Computed values

| compound | symmetry | system | method | remark | calculated band gap [eV] | lab value |
|---|---|---|---|---|---|---|
| MoReSe4 | P-3m1 | - | DFT (PBE) | - | 0.0 | - |
| Cu5Ni3 | P2/m | - | DFT-LDA | - | 0.0 | - |
| Ba2CaO6Te | Fm-3m | P = 3 GPa | DFT (PBE) | - | 3.3 | - |
| ordered W0.25Mo0.75S2 | Pmm2 | - | GFN1-xTB (tight binding) | doubtful: it relaxed to a cell whose proportions differ from the given one's by over 8% | 1.0 | - |
| CN2NbTi2 | Amm2 | +1% isotropic strain within the (100) plane | DFT-LDA | - | 0.0 | - |
| HfO4Si | C2 | at the lattice parameters of TiSiO4 | HSE03 | - | 6.1 | unstrained HfO4Si (amorphous): band gap = 6.0 eV |
| β-NaS | P6_3/mmc | - | HSE06@PBE | - | 2.4 | - |
| InNPSc | P3m1 | +2.25% isotropic strain within the (0001) plane | GW (G0W0 from PBE) | - | 2.1 | - |
| Sn2GeSi | P-4m2 | +0.5% uniaxial strain along [110] | PBE0 | - | 1.2 | - |
| CdSSeZn | P3m1 | +1% isotropic strain within the (0001) plane | HSE06@PBE | - | 2.0 | Cd0.5Zn0.5S0.5Se0.5 (wurtzite, P63mc): band gap = 2.43 eV (film, 300 K, optical transmission) |
| CoPdTe4 | P2/m | - | DFT (PBE) | - | 0.0 | - |
| SiSn | R-3m | - | SCAN | - | 0.5 | - |
| CdCu2O4 | I4_1/amd | at the lattice parameters of Cu2ZnO4 | DFT-LDA | - | 0.0 | - |
| ordered WS1.5Se0.5 | - | nanosheet | HSE06@PBE | - | 2.4 | - |
| ordered WS1.25Te0.75 | Cm | - | PBE0+D3(BJ)-ATM | - | 1.8 | - |
| rock-salt SeSn | - | +1.6% isotropic strain within the (001) plane | DFT-LDA | - | 0.0 | unstrained SeSn (Pnma): band gap = 0.88 eV (polycrystal, 95% dense, UV-Vis-NIR reflectance) |